Calculated properties

Within r2SCAN+U, Ni11V6O26 (space group P-1) is found to have a shear modulus of 68 GPa and a Young's modulus of 173 GPa.

Within r2SCAN+rVV10, K₂Sn₂S₅ (space group C2/c, No. 15) is found to have a shear modulus of 17 GPa and a Young's modulus of 43 GPa.

Within r2SCAN, PrPd₃Sb₂ (space group C2/m, No. 12) is found to have a shear modulus of 33 GPa and a Young's modulus of 90 GPa.

Within r2SCAN+U+rVV10, VB₂O₄ (space group P2₁/c, No. 14) is found to have a shear modulus of 121 GPa and a Young's modulus of 300 GPa.

Within r2SCAN, Ba₂Ti₆O₁₃ (space group C2/m, No. 12) is found to have a shear modulus of 71 GPa and a Young's modulus of 182 GPa.

Within r2SCAN, ThRe₂Al₂B (space group P4/mmm, No. 123) is found to have a shear modulus of 98 GPa and a Young's modulus of 249 GPa.

wurtzite HgTe was studied in r2SCAN+rVV10, where its shear modulus equals 13 GPa and its Young's modulus equals 35 GPa. Experimentally, HgTe (F-43m) has a shear modulus of 14.7 GPa and a Young's modulus of 39.4 GPa (290 K, Hill average from single-crystal stiffnesses).

Zr₃Fe₈Sn (space group R3m, No. 160) was studied in r2SCAN, where its shear modulus equals 79 GPa and its Young's modulus equals 201 GPa.

Within r2SCAN+rVV10, Pr3O4Br (space group Cmcm) is found to have a shear modulus of 31 GPa and a Young's modulus of 85 GPa.

chalcopyrite CdSnSb₂ was studied in r2SCAN+rVV10, where its shear modulus equals 20 GPa and its Young's modulus equals 52 GPa.

Within r2SCAN, Rb₄HfO₄ (space group P-1, No. 2) is found to have a shear modulus of 13 GPa and a Young's modulus of 35 GPa.

Within r2SCAN, UNbC₂ (space group R-3m, No. 166) is found to have a shear modulus of 140 GPa and a Young's modulus of 346 GPa.

Bi(HSeO₃)(SeO₃) (space group Cc, No. 9) was studied in r2SCAN+D4, where its shear modulus equals 18 GPa and its Young's modulus equals 43 GPa.

Sc3AuN (space group Imma) was studied in r2SCAN, where its shear modulus equals 62 GPa and its Young's modulus equals 159 GPa.

Within r2SCAN+rVV10, Ca3Ge2As4 (space group P21/c) is found to have a shear modulus of 37 GPa and a Young's modulus of 91 GPa.

Pd₃Ag (space group Cmmm, No. 65) was studied in r2SCAN, where its shear modulus equals 52 GPa and its Young's modulus equals 140 GPa.